DFT results

According to hybrid DFT (HSE06), rhombohedral La3MnFeSb3O14 [R-3m, no. 166] has a maximum site-projected spin moment of 4.583 Bohr magnetons.

According to DFT (r2SCAN), a tetragonal KGdTe4(100) slab [P4/nbm, no. 125] (d_slab = 10.1 Å) has a maximum site-projected spin moment of 7.106 Bohr magnetons.

Measurements on Ca2MnWO6 (P21/c) find an ordered moment of 4.91 μB (for Mn, 1.9 K, neutron powder diffraction). According to DFT (PBEsol), Ca2MnWO6 [P21/c] (remark: not the ground state) has a maximum site-projected spin moment of 4.082 Bohr magnetons.

At the rVV10 level, an orthorhombic UAu2Al2(110) slab [Cmme, no. 67] (d_slab = 8.5 Å) (remark: not the ground state; doubtful: differences from other cells or methods may come from unequal k-meshes, smearings or other settings) shows a maximum site-projected spin moment of 2.510 Bohr magnetons.

At the PBEsol+SOC level, rhombohedral Sr8RuIrO12 [R-3, no. 148] shows a maximum site-projected spin moment of 1.682 Bohr magnetons and a maximum absolute local orbital moment of 0.024 Bohr magnetons.

According to GAM, a trigonal BaIrSbO6(11-20) slab [P312, no. 149] (d_slab = 5.3 Å) has a maximum site-projected spin moment of 0.000 Bohr magnetons.

According to PBEsol+SOC, a trigonal CoAs2O6(10-11) slab [P-31m, no. 162] (d_slab = 9.1 Å) (remark: not the ground state) has a maximum site-projected spin moment of 2.618 Bohr magnetons and a maximum absolute local orbital moment of 0.190 Bohr magnetons.

At the HSE06+D3(BJ) level, V2Pt3Se5Te5 [Cm] shows a maximum site-projected spin moment of 1.492 Bohr magnetons.

At the SOGGA11 level, triclinic Na2Cu3Ge4O12 [P-1, no. 2] (remark: not the ground state; doubtful: the moment doesn't fit the electron count, so bands are partly filled on this k-mesh) shows a maximum site-projected spin moment of 0.566 Bohr magnetons.

According to vdW-DF2, a trigonal CsMnInCl6(11-20) slab [P312, no. 149] (d_slab = 13.1 Å) has a maximum site-projected spin moment of 4.426 Bohr magnetons.

According to optB88-vdW, CaRuO4 [I41/amd] has a maximum site-projected spin moment of 0.964 Bohr magnetons.

At the DFT (r2SCAN) level, a rhombohedral InNiO3(11-20) slab [R3c, no. 161] (d_slab = 10.4 Å) shows a maximum site-projected spin moment of 1.051 Bohr magnetons.

According to BEEF-vdW, CrGe2F6 [P-1] has a maximum site-projected spin moment of 3.736 Bohr magnetons.

According to DFT (PBEsol), an orthorhombic RbUAuTe3(110) slab [Cmcm, no. 63] (d_slab = 12.5 Å) has a maximum site-projected spin moment of 2.076 Bohr magnetons.

At the hybrid DFT (HSE06) level, rhombohedral La2CoNiO6 [R-3, no. 148] shows a maximum site-projected spin moment of 1.611 Bohr magnetons.

At the r²SCAN+D3(BJ)-ATM level, P substituting for S in Na2HSI [P21/m] (1 in 8) (remark: doubtful: differences from other cells or methods may come from unequal k-meshes, smearings or other settings) shows a maximum site-projected spin moment of 0.112 Bohr magnetons.

According to DFT (PBEsol), a neutral interstitial lithium atom in monoclinic CsSnF2Br [Cm, no. 8] (cell size N_atoms = 35) (remark: doubtful) has a maximum site-projected spin moment of 0.096 Bohr magnetons.

At the DFT (PBEsol) level, Ti substituting for Al (site 1 of 2) in In4Al2P5As [Pmm2] (1 in 4) shows a maximum site-projected spin moment of 0.716 Bohr magnetons.

According to DFT-LDA, a 2D form of monoclinic MnTe2S6 [C2/m, no. 12] (1 monolayer) has a maximum site-projected spin moment of 2.700 Bohr magnetons.

At the HSE12s level, cubic K3CrH6 [Fm-3m, no. 225] shows a maximum site-projected spin moment of 2.454 Bohr magnetons.

Measurements on BiFeO3 (R3c) find an ordered moment of 4.11 μB (rhombohedrally distorted perovskite, single crystal, for Fe). At the DFT (r2SCAN) level, α-bismuth iron oxide shows a maximum site-projected spin moment of 3.956 Bohr magnetons.

According to vdW-DF2, monoclinic Ca3CuRhO6 [C2/c, no. 15] (remark: doubtful: the run may have ended in a false, metastable or unconverged electronic or spin state) has a maximum site-projected spin moment of 0.000 Bohr magnetons.

At the DFT (r2SCAN) level, cubic Co6AgIrAl8 [Pm-3m, no. 221] (remark: doubtful) shows a maximum site-projected spin moment of 0.725 Bohr magnetons.

At the r²SCAN+rVV10 level, MnSbSe2Br [Pnma] (remark: not the ground state) shows a maximum site-projected spin moment of 4.553 Bohr magnetons.

At the optPBE-vdW level, the (11-20) surface of KVSe2 [P63/mmc] (3.5 Å film) shows a maximum site-projected spin moment of 1.940 Bohr magnetons.

According to DFT (PBEsol), CaCuW2O8 [P-1] has a maximum site-projected spin moment of 0.597 Bohr magnetons.

According to DFT (PBEsol), the (100) surface of UVC2 [Pnma] (13.8 Å film) (remark: doubtful: differences from other cells or methods may come from unequal k-meshes, smearings or other settings) has a maximum site-projected spin moment of 1.313 Bohr magnetons.

According to r²SCAN+rVV10, tetragonal Rb2CrH5 [P4/mmm, no. 123] (remark: not the ground state) has a maximum site-projected spin moment of 2.350 Bohr magnetons.

At the rVV10 level, orthorhombic chromium(V) fluoride (CrF5) [Pbcm, no. 57] shows a maximum site-projected spin moment of 0.821 Bohr magnetons.

According to DFT (r2SCAN), the (11-20) surface of CsCeS2 [R-3m] (4.2 Å film) has a maximum site-projected spin moment of 0.980 Bohr magnetons.

At the PBEsol+U level, orthorhombic manganese monoselenide (MnSe) [Amm2, no. 38] shows a maximum site-projected spin moment of 4.479 Bohr magnetons.

At the DFT (r2SCAN) level, a tetragonal Nd2Fe2O3Se2(100) slab [I4/mmm, no. 139] (d_slab = 3.9 Å) shows a maximum site-projected spin moment of 3.249 Bohr magnetons.